Computed values

## lead zirconium oxide (PbZrO3) [Amm2], -3% biaxial strain in the (100) plane
RPBE results
average volume per atom: 14.8 Å³/atom
lab value: unstrained PbZrO3 (Amm2): volume 14.36 Å³/atom (diffraction)